Calculated properties

r2SCAN+rVV10 gives WTe2 in P-6m2, no. 187 a rate of change of the band gap with pressure of -64.9 meV/GPa, a calculated bandgap volume deformation potential αV of 1.93 eV, a calculated aV (lowest direct gap) of -0.88 eV and a B of 29.7 GPa.

r2SCAN+U predicts that Ba5Nd8Mn4O21 in I4/m (remark: 4f levels left out; 4f moments left out) has a rate of change of the band gap with pressure of -34.9 meV/GPa, a calculated bandgap volume deformation potential αV of 4.00 eV, a calculated aV (lowest direct gap) of 4.01 eV, a d ln M/d ln V of 0.05 and a B of 114 GPa.

As measured, CN (Pnnm) has a bulk modulus of 365 GPa (single crystal, single-crystal XRD on decompression). r²SCAN predicts that CN in Pnnm, no. 58 has a rate of change of the band gap with pressure of 15.7 meV/GPa, a calculated bandgap volume deformation potential αV of -5.46 eV and a B of 347 GPa.

r2SCAN+rVV10 predicts that BaYBSe4 in P2_1/m, no. 11 has a rate of change of the band gap with pressure of -17.3 meV/GPa, a calculated bandgap volume deformation potential αV of 0.80 eV, a calculated aV (lowest direct gap) of -0.13 eV and a B of 46.1 GPa.

r2SCAN+rVV10 gives NdSBr in P2_1/c, no. 14 (remark: 4f levels left out) a rate of change of the band gap with pressure of -56.7 meV/GPa, a calculated bandgap volume deformation potential αV of 2.43 eV and a B of 42.9 GPa.

r²SCAN gives BaAl2Sb2O7 in R32, no. 155 a rate of change of the band gap with pressure of -46.9 meV/GPa, a calculated bandgap volume deformation potential αV of 2.77 eV, a calculated aV (lowest direct gap) of 1.17 eV and a B of 59.0 GPa.

r2SCAN+rVV10 gives C8H4ClN2OTl in P2_1/c, no. 14 a rate of change of the band gap with pressure of -18.1 meV/GPa, a calculated bandgap volume deformation potential αV of 0.25 eV, a calculated aV (lowest direct gap) of 0.27 eV and a B of 13.6 GPa.

r2SCAN+rVV10 predicts that C16H26N2O7 in P1 has a rate of change of the band gap with pressure of 34.5 meV/GPa, a calculated bandgap volume deformation potential αV of -0.52 eV, a calculated aV (lowest direct gap) of -0.66 eV and a B of 15.0 GPa.

r²SCAN predicts that wittichenite (BiCu3S3) has a rate of change of the band gap with pressure of -33.7 meV/GPa, a calculated bandgap volume deformation potential αV of 1.28 eV, a calculated aV (lowest direct gap) of 0.24 eV and a B of 37.8 GPa.

r2SCAN+U predicts that MnWO3 in R-3, no. 148 has a rate of change of the band gap with pressure of -13.4 meV/GPa, a calculated bandgap volume deformation potential αV of 2.17 eV, a calculated aV (lowest direct gap) of 2.16 eV, a d ln M/d ln V of 0.23 and a B of 161 GPa.

r²SCAN gives LiBC4N4 in P-43m a rate of change of the band gap with pressure of -28.4 meV/GPa, a calculated bandgap volume deformation potential αV of 0.86 eV, a calculated aV (lowest direct gap) of 0.32 eV and a B of 30.2 GPa.

r²SCAN predicts that Er2(C2O4)(HPO3)2·4H2O in P-1, no. 2 (remark: 4f levels left out) has a rate of change of the band gap with pressure of 10.7 meV/GPa, a calculated bandgap volume deformation potential αV of -0.49 eV, a calculated aV (lowest direct gap) of 0.14 eV and a B of 45.5 GPa.